Compound & Space group & System & expt. & Theory & Result \\
\hline
PdRb$_{2}$S$_{2}$ & Cmc2$_{1}$ & - & - & PBE0 & theoretical smallest direct gap 3.406 eV \\
LiO2Br & P42/ncm & on the lattice of LiO2Cl & - & LDA & theoretical smallest direct gap 0.989 eV \\
C$_{14}$H$_{12}$N$_{2}$S$_{4}$ & P$\bar{1}$ & - & - & HSE06+D3(BJ) & theoretical smallest direct gap 1.607 eV; hole effective mass (harmonic mean over directions) 4.073 mₑ \\
GaCsSe$_{3}$ & Cc & [100], [010] shear strain component = +3% & unstrained GaCsSe3 (monoclinic, one-dimensional chains with diselenide units, P21/c): band gap = 2.17 eV (powder, UV/vis diffuse reflectance) & r²SCAN & theoretical smallest direct gap 2.174 eV \\
SiH$_{8}$ & I$\bar{4}$m2 & P = 1 GPa & - & GW (G0W0 from HSE06) & theoretical smallest direct gap 11.18 eV \\
AlCr & Fd$\bar{3}$m & - & - & WC & theoretical smallest direct gap 0.643 eV \\
CdHgSeTe & Pmn2$_{1}$ & - & - & HSE & theoretical smallest direct gap 0.436 eV \\
SbSeBr & P63mc & - & - & HSE06+D3 & theoretical smallest direct gap 1.536 eV; modulus of rigidity (Hill average) 10.53 GPa; E$_{Hill}$ 26.68 GPa; elastic stiffness c11 58.78 GPa; elastic stiffness c12 21.10 GPa; elastic stiffness c13 6.73 GPa \\
Al$_{2}$Se$_{5}$ & C2/m & - & - & TASK & theoretical smallest direct gap 2.112 eV \\
InAl5PSb5 & P3m1 & - & - & HSE & theoretical smallest direct gap 0.395 eV \\
C4HN5 & P21/c & - & - & DD-r2SCANH & theoretical smallest direct gap 6.897 eV \\
beta-cristobalite SiO$_{2}$ & Fd$\bar{3}$m & - & SiO2 (P42/mnm): optical gap = 8.75 eV (single crystal, 290 K, optical absorption threshold) & PBE0@PBE & theoretical smallest direct gap 7.988 eV \\
pyrite-type SiN$_{2}$ & - & - & - & HSE12 & theoretical smallest direct gap 7.930 eV \\
CaCdPH & R-3m & - & - & HSE & theoretical smallest direct gap 2.587 eV; hole effective mass (harmonic mean over directions) 0.284 mₑ \\
HfTiS3Se & Pm & on the lattice of HfZrS3Se & - & HSE06+D3(BJ) & theoretical smallest direct gap 1.058 eV \\
Cu2SiSe3 & Cc & +4.5% biaxial strain in the (100) plane & - & MS1 & theoretical smallest direct gap 0.402 eV \\
Cd2SeTe & P-4m2 & +3% uniaxial strain along [100], other dimensions held & - & r²SCAN & theoretical smallest direct gap 0.791 eV \\
Ga$_{6}$As$_{3}$P$_{2}$Sb & Cm & uniaxial [001] strain of +2% & - & LC-ωPBE & theoretical smallest direct gap 5.170 eV; median optical transition energy E$_{med}$ 8.543 eV \\
VAuF$_{6}$ & R$\bar{3}$ & uniaxial [0001] strain of +3% & - & GGA-PBEsol & theoretical smallest direct gap 0.730 eV \\
SiS2 & P21/c & on the lattice of GeS2 & - & LDA & theoretical smallest direct gap 2.576 eV \\
Mg$_{2}$GeS$_{4}$ & Fd$\bar{3}$m & - & - & HSEsol & theoretical smallest direct gap 1.286 eV; hole effective mass (harmonic mean over directions) 0.451 mₑ \\
Al$_{4}$CN$_{2}$Se & I$\bar{4}$2m & - & - & HSE & theoretical smallest direct gap 1.370 eV; modulus of rigidity (Hill average) 93.83 GPa; E$_{Hill}$ 233.3 GPa; elastic stiffness c11 244.8 GPa; elastic stiffness c12 107.4 GPa; elastic stiffness c13 115.0 GPa \\
MoNb$_{2}$O$_{8}$ & Cmm2 & uniaxial [010] strain of -2.4% & - & GGA-PBEsol & theoretical smallest direct gap 1.804 eV \\
Al$_{6}$In$_{2}$AsPSb$_{6}$ & Cm & -1.5% (001) biaxial strain & - & r²SCAN & theoretical smallest direct gap 0.451 eV \\